Crystal, Symmetry, System, Functional, Result, expt.
AlBNP, "P-6m2, #187", "(0001) plane strained biaxially by +2%, remaining dimensions unchanged", PBE+D3, elastic strain energy 19.93 meV per atom; avg. in-plane stress (+ = tension) 10.31 GPa, -
CdMgZn2Se2Te2, "Cmm2, #35", -, HSE06@PBE, computed band-gap energy 1.72 eV, -
K2TeO3, "P-3, #147", -, DFT-PBEsol, mean atomic volume 19.9 Å³/atom, volume = 20.11 Å³/atom (diffraction)
TaNbTiN3, P-6m2, +1% uniaxial strain along [11-20], DFT-PBE, DOS within ~0.4 eV of EF 0.366 states/eV per atom; elastic strain energy 1.587 meV per atom; σ_uniaxial (tensile > 0) 4.869 GPa, -
Ge3SiO8, R-3, -2.4% biaxial strain in the (0001) plane, DFT-PBEsol, computed band-gap energy 2.00 eV, -
rocksalt ZnO, "Fm-3m, #225", (111) plane strained biaxially by -2%, SevenNet-l3i5 (machine-learned potential), elastic strain energy 7.562 meV per atom; avg. in-plane stress (+ = tension) -6.062 GPa, -
MoIn4, "Immm, #71", under 2 GPa, DFT-PBEsol, mean atomic volume 22.7 Å³/atom, -
In3AlN4, "Pc, #7", "(001) plane strained biaxially by +2%, remaining dimensions unchanged", PBEsol+D3, computed Eg^dir 0.297 eV, -